Within PBE+D3, a (100) slab of Ga<sub>3</sub>PAs<sub>2</sub> [Imm2] (7.9 Å thick layer) is found to have a calculated band gap of 1.10 eV.
Within hybrid DFT (HSE06), a (001) slab of TiGeO<sub>4</sub> [I4<sub>1</sub>/a] (5.1 Å thick layer) is found to have a calculated band gap of 4.48 eV.
Within hybrid DFT (HSE06), a (010) slab of ScTaO<sub>4</sub> [P-1] (15.3 Å thick layer) is found to have a calculated band gap of 3.39 eV.
CdInAlO<sub>4</sub> [R3m] was studied in HSE06@PBE, where its calculated band gap equals 2.37 eV.
La<sub>2</sub>FeAlO<sub>6</sub> [R-3] was studied in HSEsol (remark: not the ground state), where its calculated band gap equals 3.64 eV.
In experiments on bulk SiC (6H, P63mc), the band gap is 3.0 eV (298 K). The (10-10) surface of SiC [P63/mmc] (4.9 Å film) was studied in WC (remark: doubtful: the gap is so narrow that the bands may be crossed or inverted), where its calculated band gap equals 0.08 eV.
A (110) slab of GdC<sub>2</sub> [I4/mmm] (13.0 Å thick layer) was studied in DFT (PBEsol) (remark: not the ground state), where its calculated band gap equals 0.00 eV.
Within DFT (r2SCAN), GeScBiTe<sub>4</sub> [I-4m2] is found to have a calculated band gap of 0.00 eV.
Within DFT (PBEsol), a (010) slab of Ag<sub>2</sub>PdO<sub>2</sub> [Immm] (6.8 Å thick layer) is found to have a calculated band gap of 0.00 eV.
In the lab, bulk ZrTiO4 (alloy, Pbcn) shows a band gap of 3.65 eV (diffuse reflectance at room temperature). Within MS2, a (100) slab of ZrTiO<sub>4</sub> [I-4m2] (5.9 Å thick layer) is found to have a calculated band gap of 2.89 eV.
Within HSE06@PBE, the (11-20) surface of Sn2PbSeTe2 [P3m1] (6.6 Å film) is found to have a calculated band gap of 0.65 eV.
Within RPBE, In<sub>4</sub>TeSe<sub>2</sub>S [Pm] is found to have a calculated band gap of 0.43 eV.
As measured, bulk SiHfO4 (amorphous) has a band gap of 6.0 eV. A (100) slab of SiHfO<sub>4</sub> [P4/nbm] (10.1 Å thick layer) was studied in HSE06@PBE, where its calculated band gap equals 5.95 eV.
Within HSE06@PBE, GeSiO4 [Pmn21] is found to have a calculated band gap of 4.86 eV.
A (10-10) slab of Sc<sub>2</sub>VN<sub>3</sub> [P-3m1] (10.7 Å thick layer) was studied in DFT (PBE), where its calculated band gap equals 0.00 eV.
Experiment gives ZnGa2Te4 (defect chalcopyrite, I-4) a band gap of 1.35 eV (298 K, structure assignment uncertain). ZnGa<sub>2</sub>Te<sub>4</sub> [C2] was studied in HSEsol, where its calculated band gap equals 1.63 eV.